* rhombohedral NiFe2MoO6 [R3]: PBE+U net magnetic moment 0.6 μB per atom
* orthorhombic ordered W0.5Mo0.5O3 [Amm2], at 6 GPa: DFT-PBE (remark: doubtful) mean electron effective mass 0.43 electron masses
* hexagonal ordered Mg0.5Zn0.5O [P-6m2]: MACE-MPA-0 (machine-learned potential) bulk modulus 140 GPa
* cubic Zn2AlSi [Fm-3m], at 12 GPa: DFT-PBEsol (remark: doubtful) density of states within about 0.2 eV of the Fermi level 0.410 states/eV per atom, mean Fermi velocity 10.64 10⁵ m/s
* orthorhombic ordered Ge0.25Si0.75O2 [Immm], +1.5% biaxial strain in the (001) plane: DFT-PBE volume 9 Å³ per atom
* trigonal ordered ScIn0.5Ga0.5O3 [P-3m1]: MACE-MPA-0+D3(BJ) (machine-learned potential) shear modulus (Hill average) 44.20 GPa, Young's modulus (Hill average) 121.1 GPa, elastic constant C11 230.3 GPa, elastic constant C12 188.2 GPa, elastic constant C13 81.12 GPa, elastic constant C33 245.6 GPa
* hexagonal Re3As2S3 [P-62m]: PET-OMAD-S (machine-learned potential) bulk modulus 174 GPa
* ordered PbS0.5Se0.5, sheet: optB88-vdW (remark: doubtful) ionization potential 4.6 eV
* Rh [Fm-3m]: DFT-PBE elastic constant C44 187.8 GPa, Poisson's ratio (Hill average) 0.249, longitudinal speed of sound in a polycrystal 6.183 km/s, transverse speed of sound in a polycrystal 3.576 km/s, elastic Debye temperature 489.7 K [experimental value: C44 184 GPa (single crystal), Poisson's ratio 0.26 (fcc, 293 K), longitudinal speed of sound 6190 m/s, transverse speed of sound 3.64 km/s, Debye temperature 480 K (0 K)]
* tetragonal ordered GeSe0.5S0.5 [P4/mmm]: PET-OMat-S (machine-learned potential) shear modulus (Hill average) 34.30 GPa, Young's modulus (Hill average) 88.17 GPa, elastic constant C11 110.9 GPa, elastic constant C12 70.25 GPa, elastic constant C13 23.40 GPa, elastic constant C33 160.4 GPa
* GeSb2S4, sheet, on the lattice of GeSb2Se4: MS2 (remark: doubtful) density of states within about 0.2 eV of the Fermi level 0.128 states/eV per atom
* MnCoNiAl [P4mm], +2.25% shear strain between [110] and [001]: DFT-PBE net magnetic moment 1.1 μB per atom [experimental value: unstrained MnCoNiAl (alloy, Pm-3m): saturation moment per atom 1.17 μB (0 K, VSM at 1.5 T)]